crystal	symmetry	system	measured	theory	result
YbNi2As2	I4/mmm, no. 139	+1% (100) biaxial strain	-	DFT-PBEsol	E_strain 2.089 meV per atom; average of the two in-plane principal stresses (tension taken as positive) 2.124 GPa
Fe3Si	Fm-3m, no. 225	uniaxial strain ε = -2.4% along [001]	unstrained Fe3Si (DO3 ordered, Fm-3m): ordered moment = 1.35 μB (for Fe, polarized neutron diffraction)	hybrid DFT (HSE06)	near-Fermi-level density of states (DOS, window half-width ≈ 0.2 eV) 0.271 states/eV per atom; degree of spin polarisation around EF -13.09 %; max. atomic spin moment ms 2.950 μB